Crystal & Space group & System & Theory & Volume [Å³/atom] & measured \\
\hline
rock-salt SnSb & Fm-3m & - & DFT (PBE) & 29 & volume 28.79 Å³/atom (diffraction) \\
Mo4S5Se3 & P3m1 & -1% biaxial strain in the (0001) plane & rev-vdW-DF2 & 19 & - \\